When BePb2SrTi (P4/nmm) is calculated with PET-OMat-S (machine-learned potential) (remark: without LO-TO splitting), the top zone-centre optical mode is 379 cm-1.

When PdSi4Ti2Zr (Pm) is calculated with PET-OMat-S (machine-learned potential) (remark: without LO-TO splitting), the top zone-centre optical mode is 406 cm-1.

We ran SevenNet-0 (machine-learned potential) on FeNaSn (P6_3/mmc) (remark: not the ground state; without LO-TO splitting) and found that its top zone-centre optical mode is 261 cm-1.

When CuPtSn2 (P-3m1) is calculated with GGA-PBEsol (remark: without LO-TO splitting), the top zone-centre optical mode is 225 cm-1.

We ran MACE-MPA-0 (machine-learned potential) on As2O7Sn2 (P2_1/c) (remark: without LO-TO splitting) and found that its top zone-centre optical mode is 862 cm-1.

In the lab, Ga2O3 (C2/m) shows a highest zone-centre phonon of 772 cm⁻¹ (β, 298 K, Ag(10), highest Raman-active mode). We ran GGA-PBE on beta-Ga2O3 (C2/m) (remark: without LO-TO splitting) and found that its top zone-centre optical mode is 710 cm-1.

When CdZnSe2 (R3m) is calculated with GGA-PBE (remark: without LO-TO splitting), the top zone-centre optical mode is 198 cm-1.

When Hf2N2S (P-3m1) is calculated with GGA-PBE (remark: without LO-TO splitting), the top zone-centre optical mode is 605 cm-1.

We ran MACE-MPA-0 (machine-learned potential) on Mg2O6TiZr (I4/m) (remark: without LO-TO splitting) and found that its top zone-centre optical mode is 885 cm-1.

We ran RPBE on half-Heusler HfNiSi (+0.75% [001] uniaxial strain) (remark: without LO-TO splitting) and found that its top zone-centre optical mode is 299 cm-1.

We ran RPBE on half-Heusler ScAuSn (F-43m) (remark: without LO-TO splitting) and found that its top zone-centre optical mode is 190 cm-1.

When Ga2N3Sc (P3m1) is calculated with PET-OMat-S (machine-learned potential) (remark: without LO-TO splitting), the top zone-centre optical mode is 663 cm-1.

In experiments on Te (P3121), the highest zone-centre phonon is 142 cm⁻¹ (Raman). When trigonal Te (P3_121) is calculated with PBE+D3(BJ) (remark: without LO-TO splitting), the top zone-centre optical mode is 128 cm-1.

When InO3Sc (R3c) is calculated with r²SCAN (remark: without LO-TO splitting), the top zone-centre optical mode is 637 cm-1.

In the lab, O3PbTi (tetragonal, P4mm) at ambient pressure shows a highest zone-centre phonon of 794 cm⁻¹ (single crystal, A1(LO3) mode, Raman). We ran r²SCAN on O3PbTi (Pm-3m) (P = 8 GPa) (remark: without LO-TO splitting) and found that its top zone-centre optical mode is 538 cm-1.

In experiments on Sb (R-3m) at ambient pressure, the highest zone-centre phonon is 150.8 cm⁻¹ (single crystal, 290 K, femtosecond pump-probe reflectivity). We ran GGA-PBEsol on rhombohedral Sb (R-3m) (at 3 GPa) (remark: without LO-TO splitting) and found that its top zone-centre optical mode is 125 cm-1.

When GaAl2 (P-3m1) (+3% uniaxial strain along [0001], other dimensions held) is calculated with PET-OMAD-S (machine-learned potential) (remark: without LO-TO splitting), the top zone-centre optical mode is 246 cm-1.

We ran MACE-MPA-0 (machine-learned potential) on La2O6PbTi (I4/m) (remark: without LO-TO splitting) and found that its top zone-centre optical mode is 703 cm-1.

We ran PBE+D4 on ordered Hg0.5Zn0.5Te (R3m) (remark: without LO-TO splitting) and found that its top zone-centre optical mode is 184 cm-1.

When unstrained InSe (gamma (layered), R3m) is measured, the highest zone-centre phonon is 227 cm⁻¹ (Raman). When gamma-InSe (R3m) (-0.5% (0001) biaxial strain) is calculated with PBE+D3(BJ) (remark: without LO-TO splitting), the top zone-centre optical mode is 224 cm-1.

When ordered Hf0.2Zr0.8O2 (I4/mmm) is calculated with GGA-PBEsol (remark: without LO-TO splitting), the top zone-centre optical mode is 684 cm-1.

When γ-H2Mg (Pbcn before structural optimization) is calculated with GGA-PBEsol (remark: without LO-TO splitting), the top zone-centre optical mode is 1454 cm-1.

We ran SevenNet-l3i5 (machine-learned potential) on BiMg2SbYb (P3m1) (remark: without LO-TO splitting) and found that its top zone-centre optical mode is 211 cm-1.

When NbO6Pb2Zr (R3m) is calculated with MACE-MPA-0 (machine-learned potential) (remark: without LO-TO splitting), the top zone-centre optical mode is 628 cm-1.

When ordered Sn0.5Ge0.5Pb7 (P-42m) is calculated with PET-OMat-S (machine-learned potential) (remark: without LO-TO splitting), the top zone-centre optical mode is 153 cm-1.

Experiment gives unstrained NbP (I41md) a highest zone-centre phonon of 391 cm⁻¹ (single crystal, Raman at room temperature). We ran PET-OMAD-S (machine-learned potential) on NbP (P-6m2) (+0.5% (0001) biaxial strain) (remark: without LO-TO splitting) and found that its top zone-centre optical mode is 362 cm-1.

We ran r²SCAN on Cu2InO4Sc (P-3m1) (+1% (0001) biaxial strain) (remark: without LO-TO splitting) and found that its top zone-centre optical mode is 735 cm-1.

When Al4S2SeTe (P3m1) is calculated with DFT-LDA (remark: without LO-TO splitting), the top zone-centre optical mode is 466 cm-1.

We ran PET-OMAD-S (machine-learned potential) on AlCuTe2 (P3m1) (-2% (0001) biaxial strain) (remark: without LO-TO splitting) and found that its top zone-centre optical mode is 370 cm-1.

We ran GGA-PBEsol on an isolated sheet of Bi2SeTe2 (in-plane ε_xx = ε_yy = +0.8%) (remark: without LO-TO splitting) and found that its top zone-centre optical mode is 156 cm-1.

We ran GGA-PBE on ScP (F-43m) (remark: without LO-TO splitting) and found that its top zone-centre optical mode is 312 cm-1.

We ran MACE-MPA-0+D3(BJ) (machine-learned potential) on ordered Hf0.5Ti0.5Se2 (I4_1/amd) (remark: without LO-TO splitting) and found that its top zone-centre optical mode is 296 cm-1.